Computed values

Compound & Symmetry & System & experiment & Method & Remark & Result \\
\hline
SiC$_{3}$O$_{8}$ & C2 & - & - & HSE06 hybrid DFT & - & calculated smallest valence-to-conduction band gap at the same k-point 9.047 eV \\
ScInAl2O6 & P-3m1 & - & - & DFT (PBEsol) & - & electron band mass 0.43 m_0 \\
BaSrHf2O6 & P4/mmm & P4/mmm order with 67% unlike pairs & - & HSE06@PBE & - & calculated band-gap energy 5.40 eV \\
GaB$_{5}$N$_{6}$ & P-62m & - & - & HSE06@PBE & - & calculated smallest valence-to-conduction band gap at the same k-point 5.260 eV \\
Ga$_{3}$PSb$_{2}$ & P3m1 & - & - & PET-OMat-S (machine-learned potential) & - & volume per atom 26.9 Å³ per atom \\
2H-CuGaO2 & P63/mmc & - & CuGaO2 (rhombohedral delafossite, R-3m): highest zone-centre phonon 729 cm⁻¹ (Raman spectroscopy) & AM05 & without LO-TO splitting & ω$_{max}$(Γ) 741 cm⁻¹ \\
Ca$_{2}$OF$_{2}$ & Cmmm & - & - & DFT (PBE) & doubtful: it includes the strain energy of another functional's geometry & E$_{f}$ -3.22 eV atom⁻¹ \\
Mg5Ge3H & I4/mcm & - & - & DFT (PBE) & - & electronic DOS in a window of about ±0.4 eV centered on the Fermi energy 0.241 states/eV per atom \\
α-quartz silicon(IV) oxide & P3$_{2}$21 & at 3 GPa & SiO2 (amorphous): electron mass 0.5 m_e (film, tunnelling effective mass, thermally grown thin oxide, Fowler-Nordheim tunnelling) & DFT (PBE) & - & electron band mass 0.48 m_0 \\
ordered In$_{0.5}$Sc$_{0.5}$N & P3m1 & - & - & PET-OMat-S (machine-learned potential) & - & shear modulus (VRH average) 50.28 GPa; Young's modulus (Voigt–Reuss–Hill average) 133.4 GPa; single-crystal elastic constant C11 211.4 GPa; single-crystal elastic constant C12 105.9 GPa; single-crystal elastic constant C13 90.24 GPa; single-crystal elastic constant C33 167.9 GPa \\
GaAlAsSb & R3m & - & - & PBE+D3(BJ) & - & incompressibility 60 GPa \\
WNbC (tungsten niobium carbide) & R3m & on the lattice of WMoC & - & DFT-LDA & - & electronic DOS in a window of about ±0.2 eV centered on the Fermi energy 0.579 states/eV per atom; mean carrier speed at the Fermi energy 5.471 10⁵ m/s \\
ordered Ti$_{0.5}$Zr$_{0.5}$N & P-6m2 & - & - & PET-MAD-S 1.6 (machine-learned potential) & - & volume per atom 10.8 Å³ per atom \\
TlMnO$_{2}$F$_{2}$ & C2/c & - & - & PBE+U & - & calculated lowest unoccupied minus highest occupied band energy on the Brillouin-zone sampling grid (can exceed the band gap, 0 if smaller than 0.1 eV) 1.55 eV \\
ordered InSe$_{0.75}$S$_{0.25}$ & - & nanosheet & - & HSE06@PBE & - & calculated band-gap energy 2.28 eV \\
orthorhombic copper germanium selenide & Imm2 & +0.5% biaxial strain in the (001) plane & unstrained Cu2GeSe3 (Imm2): band gap 0.78 eV & r2SCAN meta-GGA & - & calculated band-gap energy 0.00 eV \\
tungsten monocarbide & P6$_{3}$mc & +3.6% biaxial strain in the (0001) plane & unstrained WC (P-6m2): volume 10.38 Å³/atom (diffraction) & DFT (PBE) & - & volume per atom 12.7 Å³ per atom \\
Sr$_{2}$SbF & P4/mmm & - & - & DFT (PBE) & - & volume per atom 30.1 Å³ per atom \\
Co-Ag-Al compound CoAgAl & P3m1 & +2.4% biaxial strain in the (0001) plane & - & r2SCAN meta-GGA & - & electronic DOS in a window of about ±0.2 eV centered on the Fermi energy 0.421 states/eV per atom; mean carrier speed at the Fermi energy 4.844 10⁵ m/s; DOS spin polarization near E$_{F}$ -12.91 %; largest on-site spin moment 1.684 μB; strain energy per atom 12.88 meV/atom; avg. in-plane stress (+ = tension) 5.522 GPa \\
α-CsCl & Pm-3m & +1% biaxial strain in the (111) plane & unstrained CsCl (Pm-3m): band gap 8.3 eV & PW91 & - & calculated band-gap energy 5.02 eV \\
TiMn$_{2}$ Laves phase & - & -2.4% biaxial strain in the (0001) plane & - & MACE-MPA-0 (machine-learned potential) & - & strain energy per atom 14.05 meV/atom; avg. in-plane stress (+ = tension) -7.788 GPa \\
calcite-type indium(III) borate & - & - & volume 10.36 Å³/atom (296 K, diffraction) & AM05 & - & volume per atom 10.7 Å³ per atom \\
PtCu & Pm-3m & at 12 GPa & - & DFT (PBEsol) & - & electronic DOS in a window of about ±0.2 eV centered on the Fermi energy 1.076 states/eV per atom; mean carrier speed at the Fermi energy 3.105 10⁵ m/s \\
Ni$_{3}$GeSi$_{2}$ & Pmm2 & +1% biaxial strain in the (001) plane & - & DFT (PBE) & - & maximum first-shell bond length around nickel 2.742 Å; lattice strain perpendicular to the (001) planes -0.519 % \\